Simulation summary

Formula & Space group & System & Method & Result & expt. \\
\hline
L12 Fe3Ga & Pm-3m & spins parallel & DFT (PBEsol) & density of states within about 0.2 eV of the Fermi energy 0.562 states/eV per atom; average Fermi velocity 2.601 10⁵ m/s; spin polarisation in the vicinity of the Fermi level 0.09 %; largest atomic spin magnetic moment 2.321 Bohr magnetons & Fe3Ga (Fm-3m): ordered moment 1.7 μB (for Fe) \\
Ir3Si & Fm-3m & - & DFT (PBEsol) & density of states within about 0.2 eV of the Fermi energy 1.564 states/eV per atom; average Fermi velocity 2.135 10⁵ m/s & - \\
HfNi2Si2 & I4/mmm & - & sX-LDA & density of states within about 0.2 eV of the Fermi energy 0.317 states/eV per atom & - \\
FeCo2PtN & P4/mmm & under an applied pressure of 12 GPa & HSE06 hybrid DFT & density of states within about 0.2 eV of the Fermi energy 0.223 states/eV per atom; spin polarisation in the vicinity of the Fermi level -54.90 %; largest atomic spin magnetic moment 3.202 Bohr magnetons & - \\